Calculated properties

GaIn$_6$As$_3$Sb$_4$ in Cm by PBEsol -> ΔE$_f$ -0.11 eV atom⁻¹
Ag$_4$TeO$_5$(001) surface in I4/m, 7.8-Å-thick slab by HISS -> calculated minimum direct band gap 2.218 eV
GaIn$_3$Te$_2$Se$_2$ in P3m1, neutral point defect Ga$_{\mathrm{Te}}$ (site 2 of 4), cell size N$_{atoms}$ = 48 by rVV10 -> calculated electronic gap between occupied and empty levels 0.000 eV
CoMn$_3$V$_2$Si$_2$(11$\bar{2}$0) surface in R3m, 5.9-Å-thick slab by PBEsol (remark: doubtful) -> surface energy per unit area 2.94 J/m^2
LaNbO$_4$ (lanthanum niobate) in Cmc2$_1$, (010) facet, 14.6-Å-thick slab by HSE06 -> mean distance to the closest neighbouring atom 2.001 Å, film thickness measured between the outermost atomic centers 12.87 Å, minimum distance between any two atoms 1.831 Å
Zn$_2$RbCsP$_2$(11$\bar{2}$0) surface in P$\bar{3}$m1, 10.2-Å-thick slab by HSE06 -> calculated minimum direct band gap 1.836 eV
Y$_3$LaSi$_4$ in Cm by mBEEF -> ΔE$_f$ -0.79 eV atom⁻¹
Al$_5$PdCo$_4$ in P4/mmm by PBEsol (remark: without LO-TO splitting) -> highest Γ-point phonon frequency 412 cm⁻¹
Ge$_2$TeS$_2$ in Cc, point defect Sn$_{\mathrm{Ge}}$ (4-fold site), substituted fraction x = 1/12 by HISS+SOC -> calculated max. energy gap near E$_F$ 2.414 eV, calculated electronic gap between occupied and empty levels 2.414 eV
Cu$_2$C$_3$S$_3$ in P$\bar{1}$ by PBEsol (remark: doubtful: the average over energy may be far from the value at the Fermi level itself, and can even change the other way) -> density of states within about 0.4 eV of the Fermi energy 0.212 states/eV per atom
Ni$_{12}$Nb$_3$Ta in Immm by r²SCAN -> mass density 10.03 g/cc, mean distance to the closest neighbouring atom 2.546 Å, lattice parameter a 5.096 Å, lattice parameter b 7.425 Å, lattice constant c 10.19 Å, mean interatomic distance between tantalum and its 12 nearest neighbouring atoms 2.572 Å
NiO in R-3m, Ge substituting for O, 1 in 32 by HSE06 (remark: doubtful) -> calculated max. energy gap near E$_F$ 1.591 eV, calculated electronic gap between occupied and empty levels 1.591 eV [observed: undoped NiO (R-3m): band gap 4.0 eV (powder, O K-edge x-ray emission and absorption)]
Ga$_5$AlIrCa in P4mm by SCAN+rVV10 (remark: doubtful: it includes the strain energy of another functional's geometry) -> mixing enthalpy with respect to P4/mmm CaIrGa$_6$ and P4/mmm CaIrAl$_6$ 65.89 meV per atom
B2 iron monosilicide, point defect Co$_{\mathrm{Fe}}$, substituted fraction x = 1/16 by PBEsol -> energy of substitution 0.42 eV
CoZr$_2$Sc in Pnma by BEEF-vdW -> density of states within about 0.4 eV of the Fermi energy 1.131 states/eV per atom
Ga$_3$CuSc$_2$(11$\bar{2}$0) surface in P3m1, 10.5-Å-thick slab by HSE06 -> calculated E$_g$ 0.00 eV
Ni$_2$CoV$_3$(110) surface in P4/mmm, 3.5-Å-thick slab by r²SCAN -> density of states within about 0.2 eV of the Fermi energy 1.326 states/eV per atom
GaAl$_3$Sb$_3$As in R3m, neutral point defect Al$_{\mathrm{As}}$, relative to the pure elements, supercell of 32 atoms by PBEsol -> defect formation energy 2.69 eV
WYN$_3$ in Ama2 by optPBE-vdW -> calculated minimum direct band gap 1.773 eV
GaAg$_2$BS$_4$ in I$\bar{4}$ by r²SCAN+rVV10 -> effective mass of electrons 0.22 m_0
Sn$_6$CuNi(11$\bar{2}$0) surface in R$\bar{3}$, 9.3-Å-thick slab by HSE06 -> calculated E$_g$ 0.00 eV
PdRuP(110) surface in F$\bar{4}$3m, 9.8-Å-thick slab by optB88-vdW -> density of states within about 0.2 eV of the Fermi energy 0.604 states/eV per atom
Ni$_6$PdFe in P$\bar{6}$m2, neutral point defect V$_{\mathrm{Ni}}$ (site 2 of 2), cell size N$_{atoms}$ = 24 by r²SCAN -> density of states within about 0.4 eV of the Fermi energy 1.016 states/eV per atom, electron spin polarization in an energy window around E$_F$ -69.50 %, M$_{tot}$ per cell 22.6 μB, maximum local spin moment 3.196 μB
In3Ga4AsSb6 in Cm, neutral Ga vacancy (site 3 of 4), 42-atom cell, from the pure elements by HSE06 (remark: doubtful: it includes the strain energy of another functional's geometry) -> defect formation energy 3.02 eV